DFT results

formula  space group  case  measured  theory  remark  result
cubic MgIrSb  F-43m  -  -  mBEEF  -  volume 20 Å³ per atom
ScGe2TaO8  I-4  -  -  DFT (PBEsol)  -  volume 10 Å³ per atom
hexagonal Zr4C2AsSe  P-6m2  -  -  PET-MAD-S 1.6 (machine-learned potential)  -  lowest optical phonon at the zone centre (negative if imaginary) 93.36 cm⁻¹
hexagonal ZnCu6Si  P-6m2  -  -  TM  -  density of states within about 0.2 eV of the Fermi level 0.295 states/eV per atom
rhombohedral MgHfO3 (magnesium hafnate)  R3c  -  -  N12  -  formation energy -3.2 eV per atom
tetragonal MgAg2TiSe4  I-4  [110], [001] shear strain component = +1.5%  -  DFT-LDA  -  theoretical smallest direct gap 1.340 eV
tetragonal SrAl4  I4/mmm  -  -  DFT (PBEsol)  -  volume 21 Å³ per atom
tetragonal HfRu2Si2  I4/mmm  -  -  PET-OMat-S (machine-learned potential)  -  formation energy -0.7 eV per atom
monoclinic BaAlGaO4  Cc  -  -  AK13  -  hole mass (harmonic mean over directions) 1.933 m_e
FrAu3S2  P-3m1  -  -  DFT (PBEsol)  -  mean electron effective mass 0.33 electron masses
monoclinic BeZn3Hg2S5Se  Cm  -  -  r2SCAN+rVV10  -  formation energy -0.7 eV per atom
Cs4ClBr3  Pm-3m  -  -  vdW-DF2  -  formation energy -2.1 eV per atom
tetragonal NaAgMgSnS4  I-4  -  -  vdW-DF3-opt2  -  formation energy -0.8 eV per atom
trigonal Ga6Se5S  P3m1  at 3 GPa  -  MACE-MPA-0+D3(BJ) (machine-learned potential)  -  volume 22 Å³ per atom
rhombohedral Ge5SSe3Te  R3m  at 6 GPa  -  HSE06 hybrid DFT  -  volume 21 Å³ per atom
Cl  P21/c  -  -  DFT-LDA  -  theoretical smallest direct gap 1.672 eV
tetragonal YAu2  I4/mmm  in the HfAu2 lattice  -  DFT (PBEsol)  -  bulk modulus 205 GPa
tetragonal Sr2Au2SSeF2  P4mm  -  -  PBEsol0+SOC  -  theoretical smallest direct gap 1.851 eV
monoclinic PbSn2ZnS4  Cm  -  -  PBEsol0+SOC  -  theoretical band gap 1.9 eV
orthorhombic MnCo2Al3  Cmmm  -  -  DFT (PBEsol)  not the ground state  formation energy -0.4 eV per atom
tetragonal Ga2AlP2As  I-4m2  -2.25% biaxial strain parallel to (001), zero out-of-plane strain  -  HSE06 hybrid DFT  -  theoretical band gap 1.9 eV
tetragonal Y2IrCuC  P4/mmm  -  -  PET-OMat-S (machine-learned potential)  -  shear modulus (Hill average) 57.63 GPa; Young's modulus (Hill average) 148.3 GPa; elastic constant C11 203.7 GPa; elastic constant C12 32.78 GPa; elastic constant C13 53.51 GPa; elastic constant C33 422.9 GPa
orthorhombic PtPdCoNi  Imma  -  -  DFT (PBEsol)  -  formation energy 0.0 eV per atom
rhombohedral MoPd4  R-3m  biaxially strained by -0.75% in the (0001) plane  -  r2SCAN meta-GGA  -  strain normal to the (0001) plane 0.523 %
Sc2HfCu  P4/mmm  -  -  HSE12s+SOC  -  bulk modulus 81 GPa
tetragonal Ru8Ga  I4/mmm  in the Cu8Ga lattice  -  r2SCAN+rVV10  -  density of states within about 0.2 eV of the Fermi level 0.663 states/eV per atom
orthorhombic PdSn2  Pnnm  -  PdSn2 (tetragonal, I41/acd): Debye temperature = 172.2 K (calorimetric, low-temperature heat capacity)  MACE-MPA-0 (machine-learned potential)  -  shear modulus (Hill average) 17.57 GPa; Young's modulus (Hill average) 48.53 GPa; Poisson's ratio (Hill average) 0.381; longitudinal speed of sound in a polycrystal 3.335 km/s; transverse speed of sound in a polycrystal 1.462 km/s; elastic Debye temperature 172.4 K
monoclinic Fe2CoPt3  P2/m  -  -  HSE12s  -  theoretical band gap 0.0 eV
monoclinic Cu3InFe2S6  C2  -  -  PET-OMat-S (machine-learned potential)  not the ground state  bulk modulus 56 GPa
tetragonal VGeP  P4/nmm  -  -  DFT (PBEsol)  -  lowest optical phonon at the zone centre (negative if imaginary) 114.5 cm⁻¹
cubic CsYbCl3  -  -  -  SevenNet-0 (machine-learned potential)  -  volume 32 Å³ per atom
orthorhombic GaAl3As3Sb  Pmm2  -  -  DFT (PBEsol)  doubtful  static dielectric constant 13